| compound | symmetry | system | functional | remark | result | experiment |
|---|---|---|---|---|---|---|
| C15 Au2Pb | - | - | PET-MAD-S 1.6 (machine-learned potential) | - | formation energy -0.05 eV/atom | formation enthalpy = -1.2 kJ/mol (MgCu2 type (C15), 298 K) |
| cubic PbTiO3 | Pm-3m | - | GW (G₀W₀@PBE) | - | calculated band gap 3.06 eV | - |
| Ga2PSb | P-4m2 | - | PET-OMAD-S (machine-learned potential) | - | lowest optical phonon at the zone centre (negative if imaginary) 72.65 cm⁻¹ | - |
| InGaSeTe | P-3m1 | -1% biaxial strain in the (0001) plane | MACE-MPA-0+D3(BJ) (machine-learned potential) | - | volume 29.2 Å³/atom | - |
| TiFe | Pm-3m | - | DFT-PBEsol | - | bulk modulus 211 GPa | - |
| Mn2RhNiAs2 | Pm | - | DFT-PBE | - | magnetic moment 1.09 μB/atom | - |
| BaSrRu2O6 | Amm2 | +1.5% biaxial strain in the (100) plane, other dimensions held | DFT-PBE | - | density of states within about 0.2 eV of the Fermi level 0.558 states/eV per atom; spin polarisation near the Fermi level -3.28 %; largest spin moment on one atom 0.385 μB; energy relative to the unstrained cell 5.391 meV/atom; mean in-plane stress, positive in tension 4.614 GPa | - |
| NbZrS2Te2 | - | sheet, -2.4% biaxial strain in its plane | DFT-r2SCAN | - | density of states within about 0.2 eV of the Fermi level 0.562 states/eV per atom; energy relative to the unstrained cell 11.95 meV/atom; mean in-plane stress, positive in tension -2.023 N/m | - |
| ZrTi2VSi4 | Pmm2 | - | revTPSS | - | density of states within about 0.2 eV of the Fermi level 0.542 states/eV per atom | - |
| Sb2GaP2As | Imm2 | - | DFT-PBEsol | - | bulk modulus 59 GPa | - |
| WZrSSe3 | P3m1 | - | GFN1-xTB (tight binding) | doubtful: it relaxed to a cell whose proportions differ from the given one's by over 8% | lowest optical phonon at the zone centre (negative if imaginary) 17.65 cm⁻¹ | - |
| LiMnSnO4 | Pmc21 | spins ferromagnetic | DFT-PBEsol | - | lattice constant a 3.007 Å; lattice constant b 5.413 Å; lattice constant c 9.605 Å; density 5.196 g/cm³; mean distance to the nearest neighbour 1.952 Å | - |
| MgGeN2 | P3m1 | -2.25% biaxial strain in the (0001) plane | PBE0 | - | calculated band gap 2.32 eV | MgGeN2 (Pna21): band gap = 4.28 eV (film, optical transmittance) |
| Sr2NbSnO6 | P4/mmm | at 6 GPa | DFT-PBEsol | - | volume 12.8 Å³/atom | - |
| NbPtTe4 | C2/m | - | DFT-r2SCAN | doubtful: it includes the strain energy of another functional's geometry | formation energy -0.31 eV/atom | - |
| SrPbRhO4 | I4mm | - | DFT-PBEsol | - | lattice constant a 3.894 Å; lattice constant c 12.51 Å; density 8.082 g/cm³; mean distance to the nearest neighbour 2.099 Å | - |
| SrMgTi2O6 | I4mm | - | rev-vdW-DF2 | - | calculated band gap 2.51 eV | - |
| CaSeO4 | P6222 | - | PW91 | doubtful: it includes the strain energy of another functional's geometry | formation energy -1.71 eV/atom | CaSeO4 (phase not stated): formation enthalpy = -265.25 kcal/mol (298 K) |
| low-temperature 4H-SrMnO3 | - | - | LAK | not the ground state | magnetic moment 0.60 μB/atom | - |
| Al3P2As | Pmm2 | +2.4% shear strain between [001] and [100] | DFT-PBEsol | - | calculated band gap 1.10 eV | - |
| VSnS2Se2 | P3m1 | -1.6% biaxial strain in the (0001) plane | DFT (LDA) | - | volume 20.3 Å³/atom | - |
| Bi2FeAlO6 | R3 | +2% uniaxial strain along [0001] | PW91 | - | largest spin moment on one atom 3.883 μB | - |
| In3AlSb3As | R3m | - | B3LYP | - | calculated band gap 0.78 eV | - |
| AuAg3In4 | P3m1 | - | CHGNet 0.3.0 (machine-learned potential) | - | volume 22.4 Å³/atom | - |